* BaMgAg [P4/nmm, tetragonal]: HISS bulk modulus 21 GPa
* Mg5S4Te [R3m]: LDA volume per atom 24.3 Å^3/atom
* TiPtS3Te [P3m1]: r²SCAN DOS near EF (about ±0.2 eV) 0.333 states/eV per atom
* wolframite-type InVO4 [P2/c]: HSE12s theoretical minimum direct energy gap 3.329 eV
* TiNbSe [P4/nmm, tetragonal]: r2SCAN+D3(BJ) lattice parameter a 3.355 Å, cell length c 9.730 Å, density ρ 6.664 g/cc, mean nearest-neighbor separation 2.641 Å, average distance d_avg from Se to the 5 nearest atoms 2.620 Å
* Pb3SnSeTe3 [P4/mmm, tetragonal], +3% (001) biaxial strain: SCAN total energy per atom referenced to zero strain 21.17 meV per atom, average in-plane stress (tensile positive) 3.175 GPa
* 2H-BaNiO3 [P63/mmc], -2% uniaxial strain along [0001]: GGA-PBEsol volume per atom 12.7 Å^3/atom [observed: unstrained BaNiO3 (P63/mmc): volume = 13.20 Å³/atom (diffraction)]
* α-Ge3N4: PET-OMAD-S (machine-learned potential) volume per atom 12.4 Å^3/atom
* Li2GeS3 [Cc, monoclinic]: GGA-PBEsol VRH shear modulus G 14.92 GPa, Hill Young's modulus EH 39.25 GPa, ν_VRH 0.316, longitudinal acoustic velocity (polycrystalline average) 4.677 km s⁻¹, transverse elastic wave velocity in the polycrystal 2.427 km s⁻¹
* CsNa2SbSe2S2 [Fmm2]: GGA-PBEsol directional harmonic mean hole mass ⟨1/mh*⟩⁻¹ 1.903 m_e, VRH shear modulus G 6.12 GPa, Hill Young's modulus EH 16.19 GPa, maximum zone-centre phonon frequency ω_max of the modelled cell 364.8 cm⁻¹, enthalpy of mixing ΔH_mix from the I-42m end members CsNa2SbSe4 and CsNa2SbS4 -1.355 meV per atom, ν_VRH 0.322
* Hg2MgSeTe2 [Cm]: PET-OMat-S (machine-learned potential) volume per atom 33.8 Å^3/atom
* Ga2Al2As3P [Cmm2, orthorhombic]: r²SCAN density ρ 4.205 g/cc, mean nearest-neighbor separation 2.411 Å, lattice parameter a 7.948 Å, b 7.948 Å, cell length c 5.616 Å, ⟨dNN⟩ (P site, 4-fold coordination) 2.391 Å
* TiZrPtSe6 [P312]: r2SCAN+rVV10 ΔEf -1.04 eV per atom
* ScPdAg [P6_3/mmc, hexagonal]: r²SCAN DOS near EF (about ±0.2 eV) 0.625 states/eV per atom, polarization-averaged intraband plasma energy 5.235 eV, Drude ħω_p (ab-plane component) 5.297 eV, c-axis unscreened plasma energy 5.110 eV, direction-averaged ρλ 10.99 10⁻¹⁶ Ω m², resistivity–mean free path product in the basal plane 10.38 10⁻¹⁶ Ω m²
* InAlN2 [R3m, rhombohedral], +1.6% (10-10) biaxial strain: r²SCAN volume per atom 13.2 Å^3/atom
* Ta3Tl [P4/mmm], at 4.5 GPa: LDA DOS near EF (about ±0.2 eV) 0.519 states/eV per atom, average electron speed at the Fermi level 3.665 10⁵ m/s
* AlS [P6_3/mmc, hexagonal]: PET-OMat-S+D3(BJ) (machine-learned potential) volume per atom 21.2 Å^3/atom
* ZrAs2O6F2 [P-3m1, trigonal], at a pressure of 8 GPa: rVV10 volume per atom 12.1 Å^3/atom
* ZnCdHg3STe4 [Cm, monoclinic]: LDA volume per atom 30.8 Å^3/atom
* gupeiite (Fe3Si), -3.6% uniaxial deformation along [110]: r2SCAN+rVV10 total magnetic moment per atom 1.68 μB per atom [observed: unstrained Fe3Si (Fm-3m): saturation moment per atom = 1.2 μB (saturation magnetization)]
* CsYS2 [R-3m, rhombohedral]: r²SCAN volume per atom 29.2 Å^3/atom
* MoWF10 [P-1, triclinic]: r2SCAN+rVV10 density ρ 4.957 g/cc, mean nearest-neighbor separation 1.866 Å, lattice parameter a 4.872 Å, b 5.248 Å, cell length c 7.407 Å, average distance d_avg from Mo to the 6 nearest atoms 1.932 Å
* WTiSiGe3 [C2, monoclinic]: LDA DOS near EF (about ±0.2 eV) 0.390 states/eV per atom
* TaNb3Ru4 [Imm2, orthorhombic]: GGA-PBEsol bulk modulus 258 GPa